| Crystal | Symmetry | Theory | Remark | Bulk modulus [GPa] | experimental value |
|---|---|---|---|---|---|
| Na₂KSbO₄ | I4̄2m | PET-OMAD-S (machine-learned potential) | - | 36 | - |
| PbBa₄TeSe₄ | I4/m | PET-OMAD-S (machine-learned potential) | - | 38 | - |
| RuLaSrBaO₆ | R3 | GGA-PBEsol | not the ground state | 128 | - |
| Ge₅S₂Se₂Te | R3m | PET-OMat-S (machine-learned potential) | - | 35 | - |
| LaKPo₂ | P6₃/mmc | r²SCAN | - | 24 | - |
| AlGa₂YN₄ | Pmm2 | GGA-PBEsol | - | 157 | - |
| V₂Li₂Se₅S | P1 | GGA-PBEsol | doubtful: it relaxed to a cell whose proportions differ from the given one's by over 8% | 20 | - |
| Zn₂BeCaO₄ | I4̄2m | SevenNet-l3i5 (machine-learned potential) | - | 93 | - |
| cubic perovskite magnesium titanate | - | AFQMC | - | 208 | MgTiO3 (R-3): bulk modulus 161 GPa (single crystal, high-pressure single-crystal X-ray diffraction) |
| BiCuRb₂ | Cmcm | GGA-PBEsol | - | 15 | - |
| Cd₂Pb₂S₃Te | Pm | DFT-LDA | - | 37 | - |
| ZnLa₃Mg₂ | Cmmm | GGA-PBEsol | - | 41 | - |